First-principles data

At the PBE+rVV10L level, PbAs2O2Te2 (space group R-3m, #166) shows a calculated smallest direct gap of 0.573 eV.

When SrHfO3 (Pnma) is measured, the band gap is 6.1 eV (film, spectroscopic ellipsometry). At the GW (G₀W₀@PBEsol) level, cubic SrHfO3 (space group Pm-3m, #221) shows a calculated smallest direct gap of 5.829 eV.